Computed values

When rubidium hexafluorostannate (Rb₂SnF₆) (P3̄m1) is calculated with r²SCAN (remark: without LO-TO splitting), the highest zone-center phonon is 564 cm⁻¹.

We ran r²SCAN+rVV10 on KSbZn (P6₃/mmc) (remark: without LO-TO splitting) and found that its highest zone-center phonon is 212 cm⁻¹.

When ISbSr₂ (R3̄m) is calculated with r²SCAN+rVV10 (remark: without LO-TO splitting), the highest zone-center phonon is 140 cm⁻¹.

We ran HSE on lithium metaplumbate (Li₂PbO₃) (C2/c) (remark: without LO-TO splitting) and found that its highest zone-center phonon is 654 cm⁻¹.

When K2SiF6 (Fm-3m) is measured, the highest zone-centre phonon is 722 cm⁻¹ (cubic, powder, infrared and INS). We ran r²SCAN+rVV10 on cubic K2SiF6 (Fm-3m) (remark: without LO-TO splitting) and found that its highest zone-center phonon is 735 cm⁻¹.

We ran r²SCAN+rVV10 on Cd3BeTe4 (P-43m) (remark: without LO-TO splitting) and found that its highest zone-center phonon is 394 cm⁻¹.

When K3AlF6 (Fm-3m) is calculated with r²SCAN (remark: without LO-TO splitting), the highest zone-center phonon is 597 cm⁻¹.

When thallium hexafluoroaluminate (Tl₃AlF₆) (Fm3̄m) is calculated with r²SCAN (remark: without LO-TO splitting), the highest zone-center phonon is 559 cm⁻¹.